Calculated properties

At the DFT (PBEsol) level, Fe-site Mn (Mn(Fe)) in tetragonal BaFe2C2 (space group I4/mmm) (1 in every 10 substituted) shows a density of states within about 0.4 eV of the Fermi level of 0.766 states/eV per atom.
According to HISS, a neutral P antisite on the Ag site (P(Ag)) in a sheet of Ag2CdP2S6 (33-site supercell) (remark: doubtful) has an electron affinity of 3.72 eV.
At the r2SCAN meta-GGA level, the monoclinic Ti3GaC(110) surface (space group C2/m) (slab thickness = 8.9 Å) shows a density of states within about 0.2 eV of the Fermi level of 0.716 states/eV per atom.
According to r2SCAN meta-GGA, a neutral vacant Bi site (Va(Bi)) in orthorhombic Ti6InBi (space group Amm2) (32-site supercell) has a mean outward shift of the defect site's first shell of neighbours of -0.045 Å and a largest shift of a host atom of 0.080 Å.
At the r2SCAN+SOC level, a neutral Ta vacancy (site 2 of 3) in Ta6CN2 (space group P-3m1) (36-atom cell, from the pure elements) (remark: doubtful: it includes the strain energy of another functional's geometry) shows a formation energy of 2.61 eV.
At the r2SCAN+D3(BJ) level, Ge-site P (P(Ge)) (next to 2 Ge and 2 Sn) in tetragonal SnGe4C (space group I-4m2) (1 in every 20 substituted) shows a density of states within about 0.4 eV of the Fermi level of 0.155 states/eV per atom.
According to DFT (PBEsol), the monoclinic V2CuGa(010) surface (space group P2_1/m) (slab thickness = 7.8 Å) has a surface energy of 2.16 J/m2.
According to r2SCAN meta-GGA, a neutral Pd vacancy in Pd2AuBi4 (space group R-3m) (28-atom cell, from the pure elements) has a formation energy of 1.02 eV.
At the r2SCAN meta-GGA level, a neutral Cu self-interstitial (Cu(i)) in monoclinic LaY2Cu2Al7 (space group C2/m) (36-site supercell) shows a largest shift of a host atom of 1.055 Å.
At the HSE06 hybrid DFT level, Pb substituting for Ag (next to 4 Ag, 5 Al and 4 Cu) in Ag3CuAl3 (space group I4mm) (1 in 15) shows a density of states within about 0.4 eV of the Fermi level of 0.285 states/eV per atom.
According to r2SCAN meta-GGA, the tetragonal PtNi3Al4(100) surface (space group I4/mmm) (slab thickness = 6.2 Å) has a mean distance to the nearest neighbour of 2.462 Å, a distance between the film's outermost nuclei of 4.309 Å and a shortest distance between two atoms of 2.364 Å.
At the HSE06 hybrid DFT level, the tetragonal Cs3TaO4(100) surface (space group I-42m) (slab thickness = 9.2 Å) shows a calculated band gap of 3.55 eV.
According to r2SCAN meta-GGA, Pd-site Pt (Pt(Pd)) (site 2 of 3) in rhombohedral Zr3Pd4 (space group R-3) (1 in every 16 substituted) has a substitution energy of -0.69 eV.
According to DFT-LDA, tetragonal TaRu3Ge2 (space group P4/mmm) (remark: doubtful: it includes the strain energy of another functional's geometry) has a formation energy of -0.28 eV/atom.
At the DFT-LDA level, the monoclinic Ca3Cu2Al7(100) surface (space group C2/m) (slab thickness = 4.5 Å) shows a density of states within about 0.2 eV of the Fermi level of 0.622 states/eV per atom.
At the HISS level, the orthorhombic MgPdF4(010) surface (space group Cmmm) (slab thickness = 6.7 Å) (remark: doubtful: it includes the strain energy of another functional's geometry) shows a surface energy of 0.49 J/m2.
At the PBEsol+D3(BJ) level, a 2D sheet of monoclinic InGa3Se3S (space group Pm) (1 layer thick) shows an ionization potential of 5.95 eV.
At the DFT (PBEsol) level, RePt3Fe4 (space group Fmm2) (remark: not the ground state; doubtful) shows a density of states within about 0.4 eV of the Fermi level of 1.005 states/eV per atom, a spin polarisation near the Fermi level of -6.33 %, a largest spin moment on one atom of 2.118 μB and an energy of mixing from ReFe and PtFe in the Pmma structure of 78.55 meV/atom.
According to SCAN+rVV10, the orthorhombic CaRhSn2(001) surface (space group Cmcm) (slab thickness = 11.2 Å) has a density of states within about 0.2 eV of the Fermi level of 0.464 states/eV per atom.
According to HSE06 hybrid DFT, Mg-site In (In(Mg)) in monoclinic MgCdZn4O6 (space group Pm) (1 in every 4 substituted) (remark: doubtful: it includes the strain energy of another functional's geometry) has a substitution energy of 3.22 eV.
At the r2SCAN meta-GGA level, rhombohedral RhPt2Sn4 (space group R-3m) shows a formation energy of -0.49 eV/atom.
At the vdW-DF-cx level, tetragonal CaCo2As2 (space group I4/mmm) shows a density of states within about 0.2 eV of the Fermi level of 0.578 states/eV per atom, a spin polarisation near the Fermi level of 23.03 % and a largest spin moment on one atom of 0.591 μB. In the lab, CaCo2As2 (I4/mmm) shows an ordered moment of 0.37 μB (for Co, 10 K, saturation magnetisation).
At the r2SCAN meta-GGA level, monoclinic NiGa2Al (space group P2_1/m) shows a density of states within about 0.4 eV of the Fermi level of 0.248 states/eV per atom.
At the PBEsol+DMFT level, the cubic TiRhCoSn(110) surface (space group F-43m) (slab thickness = 4.4 Å) (remark: not the ground state) shows a largest lasting moment of a d shell in the paramagnet of 0.170 μB, a largest instantaneous moment of a d shell of 1.572 μB and a mass enhancement of the quasiparticles of 1.228.
According to WC, HfAu6In (space group C2/m) has a density of states within about 0.4 eV of the Fermi level of 0.261 states/eV per atom.
According to AM05, Zr-site Hf (Hf(Zr)) in tetragonal ZrTi3Au4 (space group P4mm) (1 in every 4 substituted) has a density of states within about 0.4 eV of the Fermi level of 0.612 states/eV per atom.
At the MACE-MPA-0 (machine-learned potential) level, tetragonal VNi8 (space group I4/mmm) shows a formation energy of -0.12 eV/atom.
According to DFT (PBEsol), tetragonal Fe2SiGe (space group P4/mmm) has a volume of 11.1 Å³/atom.
At the RS-DDH level, CdZn3SeTe3 (space group R3m) shows a calculated widest gap near the Fermi level of 1.763 eV and a calculated gap between filled and empty levels of 1.763 eV.
At the TM level, Ga substituting for Si (next to 1 Hf, 3 Ni, 1 Si and 4 Zr) in Hf2ZrNi2Si3 (space group C2/m) (16.7% Ga) shows a density of states within about 0.4 eV of the Fermi level of 0.597 states/eV per atom.
According to r2SCAN meta-GGA, the orthorhombic Mg3Ir2Cu(100) surface (space group Cmmm) (slab thickness = 8.6 Å) has a work function of 3.79 eV.
According to HSE06 hybrid DFT, As-site P (P(As)) (8-fold site) in orthorhombic Sr2Ag4SbAs3 (space group C222) (1 in every 9 substituted) has a substitution energy of 0.48 eV.